First-principles data

* cubic Hf3N4: DD-r2SCANH with spin-orbit coupling computed bandgap energy 1.8 eV [expt.: band gap 1.8 eV (cubic (c-Hf3N4))]
* CsAs3O8 [C2/c]: r²SCAN computed bandgap energy 3.4 eV
* Cu3Hf [Pm-3m]: r²SCAN computed bandgap energy 0.0 eV
* RuMo11Si24 [P1]: HSE computed bandgap energy 0.3 eV
* Zn3MgSe4 [I-42m]: r2SCANh computed bandgap energy 2.8 eV
* ZnDyCsTe3 [Cmcm]: HSE (remark: 4f levels left out) computed bandgap energy 2.1 eV [expt.: band gap 2.12 eV (approximate value)]
* HoBiS3 [Pnma]: HSE (remark: 4f levels left out) computed bandgap energy 2.4 eV
* MgHgO2 [R-3m]: r2SCAN+rVV10 computed bandgap energy 0.3 eV
* Ag2HgSnTeS3 [Cm]: G0W0 with spin-orbit coupling computed bandgap energy 0.6 eV
* chalcopyrite SnZnP2 [I-42d]: an optimally tuned hybrid with spin-orbit coupling computed bandgap energy 1.7 eV [expt.: band gap 1.45 eV (chalcopyrite)]
* Mg2TeI2 [R-3m]: HSE06+D3 computed bandgap energy 2.4 eV
* Au3PbO6 [C2/m]: HSE computed bandgap energy 0.4 eV
* GaSrP [Pnma]: HSE computed bandgap energy 0.0 eV
* TlSbCl4 [P21/c]: G0W0 with spin-orbit coupling computed bandgap energy 4.9 eV
* OsZrSi [P-62m]: r²SCAN computed bandgap energy 0.0 eV [expt.: OsZrSi (Pnma): band gap 0 eV (a metal, no gap)]
* AgCd2GaTe2S2 [Fmm2]: HSE computed bandgap energy 1.5 eV
* BaPd5Sn3 [Cmcm], no spin: r²SCAN computed bandgap energy 0.0 eV
* ZnLuRbS3 [Cmcm]: HSE computed bandgap energy 3.7 eV
* Lu6Ba4O13 [Iba2]: DD-r2SCANH with spin-orbit coupling computed bandgap energy 4.8 eV
* Ti8ZnPb7O24 [Pm-3m]: HSE computed bandgap energy 2.4 eV
* LuAG (Al5Lu3O12): HSE computed bandgap energy 6.6 eV [expt.: optical gap 7.5 eV (garnet, Ce3+-activated phosphor host)]
* ZrUC2 [R-3m]: GGA-PBEsol computed bandgap energy 0.0 eV
* In2Y4O [P21/m]: HSE computed bandgap energy 0.0 eV
* ReCd23Hg8Te32 [P-42m]: r2SCAN+rVV10 computed bandgap energy 0.2 eV
* ZrHf3O8 [P1]: HSE computed bandgap energy 5.8 eV
* Ca5P8 [C2/m]: HSE computed bandgap energy 1.9 eV
* CuBiAg2O4 [P1]: HSE computed bandgap energy 0.8 eV
* GaBe2CuTe4 [I-4]: DD-r2SCANH with spin-orbit coupling computed bandgap energy 1.4 eV
* Al3Ti7C9 [P63/mmc], non-spin-polarized: r²SCAN computed bandgap energy 0.0 eV
* CaCu4Si3 [P4/mmm]: r²SCAN computed bandgap energy 0.0 eV
* Bi15ScO24 [P1]: r2SCANh computed bandgap energy 3.4 eV
* orthorhombic Sb2Se3 [Pnma], start: r²SCAN: GW (G0W0 from r2SCAN) computed bandgap energy 1.5 eV [expt.: band gap 1.2 eV (orthorhombic)]